Simulation summary

Q: What does PET-OMat-S (machine-learned potential) give for Hf4TaMo3Nb4 (space group I4mm)?
A: The Hill-averaged shear modulus G_H is 14.37 GPa, the VRH Young's modulus is 41.62 GPa, the highest zone-center phonon frequency of the computed cell is 217.9 cm-1, the HfTaNb–HfMoNb mixing energy (P4/nmm endmembers as reference) is 11.97 meV atom⁻¹ and the Hill-averaged Poisson ratio is 0.448.

Task: estimate the MACE-MPA-0 (machine-learned potential) result for HfRhCuAl (space group F-43m) (remark: without LO-TO splitting).
Answer: highest phonon wavenumber at q = 0 (without LO–TO splitting) 251 cm-1

Q: What does rVV10 give for aluminum incorporated on the tungsten sublattice (site 2 of 2) in ordered WVS2.5Se1.5 (space group P3m1) (substituted fraction x = 1/6)?
A: The density of states within about 0.4 eV of the Fermi energy is 0.402 states/eV per atom, the electron spin polarization in an energy window around E_F is -22.99 %, the net spin magnetisation per cell is 5.242 μB and the largest local magnetic moment (spin contribution) is 0.841 μB.

Task: estimate the HSE12s result for a nanosheet of SbSeCl (space group P2_1/m) (1L).
Answer: EA 4.86 eV

Q: What does LDA give for Cu2Ag (space group P-3m1)?
A: The computed band gap E_g is 0.00 eV.

Q: What does HSE06 give for Al2PAs (space group I-42d)?
A: The Hill-averaged shear modulus G_H is 48.03 GPa, the VRH Young's modulus is 121.0 GPa, the elastic stiffness coefficient c11 is 127.8 GPa, the elastic stiffness coefficient c12 is 61.77 GPa, the elastic stiffness coefficient c13 is 61.88 GPa and the elastic stiffness coefficient c33 is 127.6 GPa.

Q: What does r²SCAN give for a (110) slab of PdPtCo2 (space group P4/mmm) (film 5.6 angstroms in thickness)?
A: The net spin moment is 1.24 μ_B/atom.

Task: estimate the HSE06 result for Pt substituting for Co in Co2FeAl (space group Fm-3m) (1 in 16) (remark: doubtful).
Answer: density of states within about 0.4 eV of the Fermi energy 0.271 states/eV per atom and electron spin polarization in an energy window around E_F -2.93 %

Q: What does PBEsol give for aluminum incorporated on the titanium sublattice in TiCu2Ag2S4 (space group I-42m) (substituted fraction x = 1/4)?
A: The computed largest spacing between adjacent energy levels near the Fermi level is 1.250 eV and the computed energy gap between occupied and unoccupied states is 0.000 eV.

Task: estimate the PBEsol result for a neutral Ga vacancy (site 2 of 8) in Ga8P5As3 (space group P3m1) (48-atom cell, from the pure elements) (remark: doubtful).
Answer: E_form 4.13 eV

Task: estimate the PBEsol result for a (001) slab of BaSiTe3 (space group P-1) (film 7.9 angstroms in thickness).
Answer: E_vac − E_VBM 4.99 eV

Q: What does r²SCAN give for rhodium incorporated on the aluminum sublattice (6-fold site) in theta-Al2O3 (substituted fraction x = 1/24)?
A: The substitution energy is 6.38 eV.

Q: What does r²SCAN give for CuIrMg2O6 (space group R3)?
A: The density of states within about 0.4 eV of the Fermi energy is 0.566 states/eV per atom.

Q: What does r²SCAN give for PdBaSb2 (space group Cmcm)?
A: The unit cell dimension a is 4.946 Å, the unit cell dimension b is 18.64 Å, the lattice constant c is 4.941 Å, the volumetric mass density is 7.103 g/cm³, the mean nearest-neighbour (NN) spacing is 2.933 Å and the shortest nearest-neighbor distance is 2.687 Å.
Experiment gives it a = 4.877, b = 18.583, c = 4.889 Å (X-ray diffraction, on the paper's own axes).

Q: What does PET-OMat-S (machine-learned potential) give for Ti4Cu2Al3Pt (space group Amm2)?
A: The polycrystalline shear wave velocity is 2.787 km s⁻¹ and the θ_D from elastic constants is 376.6 K.

Q: What does PBEsol give for a neutral silver-site vacancy (site 4 of 5) in Sn4Cu6Ag5Ni (space group Pm) (32-atom supercell)?
A: The average outward displacement of the defect's nearest neighbors is -0.088 Å and the largest displacement of a host atom is 0.251 Å.

Q: What does r²SCAN give for Ca2ZrPt3Ge4 (space group P-4m2)?
A: The density of states within about 0.4 eV of the Fermi energy is 0.418 states/eV per atom.

Task: estimate the r2SCAN+SOC result for a neutral Y interstitial in Y6AlTe2 (space group P-62m) (27-atom cell, from the pure elements) (remark: doubtful: it includes the strain energy of another functional's geometry).
Answer: E_form 2.37 eV

Q: What does r²SCAN give for a neutral barium-site vacancy (site 2 of 2) in Fe2MgBa3O9 (space group P-3m1) (30-atom supercell)?
A: The average outward displacement of the defect's nearest neighbors is 0.004 Å and the largest displacement of a host atom is 0.318 Å.

Task: estimate the PBEsol result for a neutral selenium-site vacancy (next to 2 Pd and 1 Sn) in SnPd2Te3Se3 (space group Cm) (27-atom supercell).
Answer: average outward displacement of the defect's nearest neighbors 0.061 Å and largest displacement of a host atom 0.424 Å

Q: What does HSE06 give for the (110) surface of FeIr2Ni8 (space group C2/m) (10.3 Å film)?
A: The net spin moment is 1.10 μ_B/atom.

Task: estimate the PET-OMat-S (machine-learned potential) result for ordered In0.5Ga0.5P (space group P3m1).
Answer: V/N 23.6 Å^3/atom

Q: What does LDA give for tellurium incorporated on the arsenic sublattice (next to 1 Al and 3 In) in AlIn2As2Sb (space group Cm) (substituted fraction x = 1/12)?
A: The computed energy gap between occupied and unoccupied states is 0.000 eV.

Task: estimate the r²SCAN result for Ni9Nb4Ti2 (space group Cm).
Answer: E_f -0.17 eV atom⁻¹

Q: What does r²SCAN give for neutral lithium in an interstitial position in Zn7Se5Te2 (space group R3m) (42-atom supercell)?
A: The largest displacement of a host atom is 0.186 Å.

Task: estimate the r2SCAN+D3(BJ) result for In3GaSe2S2 (space group Cm).
Answer: unit cell dimension a 11.26 Å, unit cell dimension b 3.912 Å, volumetric mass density 5.346 g/cm³, mean nearest-neighbour (NN) spacing 2.523 Å, lattice angle β of the conventional cell 110.4 degrees and average distance from In to its 4 nearest neighbors 2.642 Å

Q: What does HSE06 give for a (100) slab of In2CuAgSe4 (space group I-42m) (film 8.9 angstroms in thickness) (remark: doubtful: it includes the strain energy of another functional's geometry)?
A: The specific surface energy is 0.78 J/m².

Task: estimate the PBEsol result for the (100) surface of Mg3ZnO4 (space group Imm2) (8.7 Å film).
Answer: specific surface energy 1.21 J/m²

Q: What does PBEsol give for Sn3Ge13 (space group Cm)?
A: The density of states within about 0.4 eV of the Fermi energy is 0.130 states/eV per atom.

Q: What does LDA give for Pd3Co4 (space group P3m1) (remark: doubtful: it includes the strain energy of another functional's geometry)?
A: The E_f is 0.15 eV atom⁻¹.

Task: estimate the r2SCAN+D3(BJ)-ATM result for antimony incorporated on the magnesium sublattice (site 1 of 3) in MoMg3O6 (space group R3) (substituted fraction x = 1/21).
Answer: net spin magnetisation per cell 3 μB and largest local magnetic moment (spin contribution) 0.539 μB

Q: What does HSE06 give for NbCrCa2O6 (space group P2_1/c) (remark: not the ground state)?
A: The computed band gap E_g is 3.52 eV.